hexagonal Ti2YN [P63/mmc, no. 194], constrained to the Ti2InN lattice by DFT (LDA) -> DOS near E_F (about ±0.2 eV) 1.043 states/eV per atom
NaCl-type BaSe, pressurized to 2 GPa by DFT-PBEsol -> VRH Poisson's ratio 0.283, longitudinal wave velocity of the polycrystalline aggregate 3.929 km s⁻¹, transverse sound velocity v_t of the polycrystalline aggregate 2.159 km s⁻¹, Debye temperature derived from elastic moduli 221.9 K
villiaumite (NaF) by DFT (LDA) -> calculated bandgap 6.3 eV; vs measured: band gap 11.9 eV
half-Heusler LiCdN [F-43m, no. 216] by PET-OMat-S (machine-learned potential) -> G_H 19.46 GPa, VRH-averaged elastic modulus E 55.01 GPa, single-crystal elastic constant C11 194.3 GPa, single-crystal elastic constant C12 61.55 GPa, single-crystal elastic constant C44 5.68 GPa, VRH Poisson's ratio 0.413
L21 HfNi2Ga by DFT-PBEsol -> average volume per atom 13 Å^3/atom; vs measured: volume 13.81 Å³/atom (diffraction)
trigonal CaAl2C2 [P-3m1, no. 164] by DFT-r2SCAN -> harmonic mean of the directional hole effective masses 0.476 m0
antifluorite Li2Se, uniaxial strain ∥ [111]: +1% by GW (G0W0@PBE) -> calculated bandgap 4.4 eV
SnSi3O8 [Immm] by DFT-PBEsol (remark: doubtful: the cell and its end members may not have kept one structure) -> E_mix (ref. SnO2 and SiO2, both P42/mnm) 120 meV atom⁻¹
B1 LiCl by DFT (LDA) -> calculated minimum vertical band gap 6.227 eV; vs measured: band gap 9.5 eV (rock-salt, approximate)
B2 ZrRu [Pm-3m], -3% biaxial strain in the (001) plane by DFT-PBEsol -> lowest q = 0 optical phonon frequency ν_opt (minus sign if imaginary) 203.0 cm-1, basal-plane ρ_e-ph at 300 K 6.543 μΩ·cm, c-axis electron-phonon resistivity at 300 K 7.456 μΩ·cm, electron-phonon coupling parameter 0.219, electron mean free path (EMFP) at 300 K 25.39 nm
ZrTi2N3 [P-3m1] by PET-OMat-S (machine-learned potential) -> average volume per atom 10 Å^3/atom
tetragonal InAl2P2As [I-4m2, no. 119] by DFT-PBEsol -> ρ_calc 3.714 g/cm3, mean distance to the closest neighbouring atom 2.421 Å, length of lattice vector a 4.009 Å, lattice parameter c 17.00 Å, mean distance d_avg of the 4 nearest atoms from the In site 2.528 Å